* CoMnRbAs2 in P4/mmm, No. 123: r2SCAN magnetic moment 0.00 μB per atom
* FeIn3O7H2 in R3m, No. 160: r²SCAN+rVV10 largest atomic moment 3.67 μB, magnetisation 0.00 T, lead of parallel spins over the best other order -273 meV per magnetic atom
* Na2SiSe3 in Cc, No. 9: HSE06 theoretical least direct gap 3.29 eV
* NbCrKF6 in I-4m2, No. 119: r²SCAN+U volume 16.1 Å³ per atom
* GaZn2PN4 in Pc, No. 7: r²SCANh magnetic moment 0.00 μB per atom
* SrInSn in P63/mmc: r2SCAN volume 31.6 Å³ per atom
* SbSiTe3 in R-3: HSE06 theoretical band gap 0.72 eV; vs measured: band gap 0.6 eV (powder, optical absorption edge)
* Na6Ni5Mn6O21(O2) in P1: r²SCAN+U formation energy -1.62 eV per atom
* BeSc3B4C in P-6, No. 174: r²SCAN+rVV10 density 3.63 g/cm³, energy above competing phases 112 meV/atom, cohesive energy 6.19 eV/atom, states at Fermi level 0.29 per eV per atom
* AlLaSiH in P4/nmm, No. 129: r2SCAN density 4.60 g/cm³, energy above competing phases 30 meV/atom, cohesive energy 4.21 eV/atom, states at Fermi level 0.35 per eV per atom
* marcasite-type OsN2: PBE density 13.14 g/cm³, energy above competing phases 545 meV/atom, cohesive energy 5.78 eV/atom, states at Fermi level 0.27 per eV per atom
* PdNaRbH2 in P4/nmm, No. 129: r2SCAN density 3.78 g/cm³, energy above competing phases 53 meV/atom, cohesive energy 2.37 eV/atom